First-principles data

Zr2Pd9In (P4/mmm, tetragonal)
functional: r²SCAN
mean interband ε2 from 800 to 2500 nm: 20

LiMg2ReN4 (Pmn21)
functional: r²SCAN
formation energy: -0.83 eV/atom

BiInSe3 (Cmc2_1, orthorhombic)
functional: HSE06
calculated band gap: 1.49 eV
experimental value: BiInSe3 (alloy, R-3m): band gap 0.85 eV (film, optical)

Nb4CuGaC2 (P-6m2, hexagonal)
functional: r²SCAN
formation energy: -0.44 eV/atom